DFT results

| Formula | Space group | System | Method | Remark | Result | observed |
|---|---|---|---|---|---|---|
| ZnGeO₃ ilmenite | - | nickel-for-zinc substitution, sublattice concentration 1/8 | PBEsol+U | - | theoretical largest Eg near the Fermi energy 2.852 eV; theoretical gap between the highest occupied and lowest unoccupied levels 2.852 eV | - |
| KTl | Cmce, orthorhombic | - | HSE06 | - | theoretical largest Eg near the Fermi energy 0.351 eV; theoretical gap between the highest occupied and lowest unoccupied levels 0.351 eV | - |
| Pb₄Cd₃SnSe₈ | Pm, monoclinic | - | HSE06 | - | theoretical largest Eg near the Fermi energy 0.766 eV; theoretical gap between the highest occupied and lowest unoccupied levels 0.766 eV | - |
| SnGeTe2 | Cm | neutral Te vacancy (site 6 of 8), 48-atom cell | HSE06 | - | theoretical largest Eg near the Fermi energy 0.241 eV; theoretical gap between the highest occupied and lowest unoccupied levels 0.241 eV | - |
| RbTaSBr₄ | C2, monoclinic | neutral bromine vacancy defect (3-fold site), 28 atoms/cell | r2SCAN0 | - | theoretical largest Eg near the Fermi energy 1.956 eV; theoretical gap between the highest occupied and lowest unoccupied levels 1.675 eV; total spin moment ms of the cell 1 μB; maximum atom-resolved spin moment 0.447 μB | - |
| SiO₂ | P2₁2₁2₁, orthorhombic | iron-for-silicon substitution (site 2 of 2), sublattice concentration 1/8 | r2SCANh | - | theoretical largest Eg near the Fermi energy 2.315 eV; theoretical gap between the highest occupied and lowest unoccupied levels 1.825 eV; total spin moment ms of the cell 4 μB; maximum atom-resolved spin moment 3.186 μB | undoped SiO2 (quartz, P3121): band gap = 9.0 eV (approximate) |
| Ba₂AuN | R3̄m, rhombohedral | germanium-for-nitrogen substitution, sublattice concentration 1/13 | HSE06 | - | theoretical largest Eg near the Fermi energy 0.590 eV; theoretical gap between the highest occupied and lowest unoccupied levels 0.590 eV; total spin moment ms of the cell 1 μB; maximum atom-resolved spin moment 0.458 μB | - |
| PtS₂ | Fd3̄m, cubic | neutral sulfur vacancy defect, 24 atoms/cell | TASK | - | theoretical largest Eg near the Fermi energy 0.806 eV; theoretical gap between the highest occupied and lowest unoccupied levels 0.806 eV | undoped PtS2 (P-3m1): band gap = 0.95 eV |
| Ba₃Sr₄O₇ | Immm, orthorhombic | - | HSE12s | - | theoretical largest Eg near the Fermi energy 4.033 eV; theoretical gap between the highest occupied and lowest unoccupied levels 4.033 eV | - |
| RbZn₂BO₃Br₂ | R32, rhombohedral | - | HSE06 | - | theoretical largest Eg near the Fermi energy 5.297 eV; theoretical gap between the highest occupied and lowest unoccupied levels 5.297 eV | optical gap = 5.79 eV (UV absorption edge) |
| Rb₂KTlI₄ | P2/m, monoclinic | neutral lithium in an interstitial position, 32 atoms/cell | PBEsol | - | theoretical largest Eg near the Fermi energy 2.554 eV; theoretical gap between the highest occupied and lowest unoccupied levels 0.571 eV | - |
| B3 ZnO | - | lead-for-zinc substitution, 6.25% Pb substitution | r2SCAN | - | theoretical largest Eg near the Fermi energy 1.575 eV; theoretical gap between the highest occupied and lowest unoccupied levels 1.575 eV | undoped ZnO (zinc blende, F-43m): band gap = 3.27 eV |
| In3GaAl2P6 | Cm | neutral P vacancy (site 2 of 6), 36-atom cell | r2SCAN+rVV10 | - | theoretical largest Eg near the Fermi energy 0.859 eV; theoretical gap between the highest occupied and lowest unoccupied levels 0.000 eV | - |
| Ge₅Si | C2/m, monoclinic | arsenic-for-silicon substitution, sublattice concentration 1/6 | HSE06 | - | theoretical largest Eg near the Fermi energy 0.712 eV; theoretical gap between the highest occupied and lowest unoccupied levels 0.000 eV | - |
| α-BiSeO₃Cl | - | antimony-for-selenium substitution, sublattice concentration 1/4 | HSE06 | - | theoretical largest Eg near the Fermi energy 2.746 eV; theoretical gap between the highest occupied and lowest unoccupied levels 1.594 eV; total spin moment ms of the cell 1 μB; maximum atom-resolved spin moment 0.167 μB | - |
| 3C-AlN | - | - | HSE06 | - | theoretical largest Eg near the Fermi energy 4.551 eV; theoretical gap between the highest occupied and lowest unoccupied levels 4.551 eV | band gap = 5.34 eV (zinc blende, indirect) |
| ScSnF₅ | C2/c, monoclinic | neutral fluorine vacancy defect (next to 1 Sc and 1 Sn), 28 atoms/cell | HISS | - | theoretical largest Eg near the Fermi energy 2.700 eV; theoretical gap between the highest occupied and lowest unoccupied levels 1.854 eV; total spin moment ms of the cell 1 μB; maximum atom-resolved spin moment 0.135 μB | - |
| Ga₂PAs | P1, triclinic | tin-for-gallium substitution (site 3 of 4), +2% biaxial strain in the (010) plane (cubic {110}), 1 in 16 substituted | LDA | - | theoretical largest Eg near the Fermi energy 0.449 eV; theoretical gap between the highest occupied and lowest unoccupied levels 0.000 eV | undoped Ga2PAs (alloy, F-43m): band gap = 2.0 eV (300 K) |
| GaAl2B3N6 | Pm | neutral Ga-on-Al antisite (site 2 of 2), 24-atom cell | HSE06 | - | theoretical largest Eg near the Fermi energy 4.359 eV; theoretical gap between the highest occupied and lowest unoccupied levels 4.359 eV | - |
| SrGa₂O₄ | Ama2, orthorhombic | nitrogen-for-oxygen substitution (site 1 of 3), sublattice concentration 1/24 | HSE06 | doubtful | theoretical largest Eg near the Fermi energy 2.611 eV | undoped SrGa2O4 (phase not stated): optical gap = 4.7 eV (optical absorption) |
| Rb₃NiO₂ | P4₁2₁2, tetragonal | neutral rubidium vacancy defect (4-fold site), 24 atoms/cell | r2SCAN | - | theoretical largest Eg near the Fermi energy 0.594 eV; theoretical gap between the highest occupied and lowest unoccupied levels 0.000 eV | - |
| alpha-Cu3V2O8 | P-1 | Nb substituting for V, 1 in 4 | HSE06 | - | theoretical largest Eg near the Fermi energy 2.848 eV; theoretical gap between the highest occupied and lowest unoccupied levels 2.848 eV; total spin moment ms of the cell 6 μB; maximum atom-resolved spin moment 0.758 μB | undoped Cu3V2O8 (P-1): band gap = 2.18 eV (powder, diffuse reflectance) |
| Ba₂AgO₆I | R3̄, rhombohedral | bromine-for-iodine substitution, sublattice concentration 1/4 | PBEsol | - | theoretical largest Eg near the Fermi energy 0.637 eV; theoretical gap between the highest occupied and lowest unoccupied levels 0.000 eV | - |
| NaGaBr₄ | Pnma, orthorhombic | - | HSE06 | - | theoretical largest Eg near the Fermi energy 4.903 eV; theoretical gap between the highest occupied and lowest unoccupied levels 4.903 eV | - |